Q: What does r²SCAN give for Ag2NaLiZn2Se4 (C222)?
A: The volume is 29.2 Å³ per atom.

Task: estimate the r²SCAN result for Sn4S5 (I4/m, tetragonal) (+2.4% biaxial strain in the (110) plane).
Answer: volume 25.2 Å³ per atom

Q: What does r2SCAN+rVV10+SOC give for IrPdCuGa (F-43m)?
A: The volume is 13.3 Å³ per atom.

Q: What does rev-vdW-DF2 give for InSeH (P1, triclinic)?
A: The volume is 25.2 Å³ per atom.

Q: What does r²SCAN give for Hf3Ge3N8 (R-3m, rhombohedral)?
A: The volume is 11.7 Å³ per atom.

Q: What does r2SCAN+rVV10 give for VCrW (I4mm)?
A: The volume is 13.3 Å³ per atom.

Q: What does SevenNet-0 (machine-learned potential) give for LaCu2InO4 (P-3m1, trigonal)?
A: The volume is 16.5 Å³ per atom.

Q: What does r2SCAN+SOC give for La2PdSi (Amm2, orthorhombic)?
A: The volume is 26.3 Å³ per atom.

Task: estimate the revPBE0 result for Sr6SiGeO2 (Imm2, orthorhombic) (at 0.5 GPa).
Answer: volume 25.8 Å³ per atom

Q: What does r²SCAN give for Cd2MgSeTe2 (Cm, monoclinic)?
A: The volume is 32.4 Å³ per atom.

Task: estimate the GGA-PBEsol result for PdNiGe (P4/nmm, tetragonal) (+1.5% uniaxial strain along [110]).
Answer: volume 13.4 Å³ per atom

Task: estimate the AM05 result for ScZr3 (P4/mmm, tetragonal).
Answer: volume 22.6 Å³ per atom

Q: What does r2SCAN+SOC give for VMo3Cu4Al4 (I4mm, tetragonal) (at 8 GPa)?
A: The volume is 13.3 Å³ per atom.

Q: What does vdW-DF3-opt2 give for IrIn2 (I4/mcm)?
A: The volume is 20.0 Å³ per atom.

Q: What does vdW-DF2 give for Sn3PO4F3 (R3, rhombohedral)?
A: The volume is 18.8 Å³ per atom.
In experiments on Sn3PO4F3 (R3), the volume is 17.34 Å³/atom (diffraction).

Task: estimate the AM05 result for RuO2 (P42/mnm) (+1% uniaxial strain along [100]).
Answer: volume 10.3 Å³ per atom
Experiment gives unstrained RuO2 (P42/mnm) a volume of 10.45 Å³/atom (diffraction).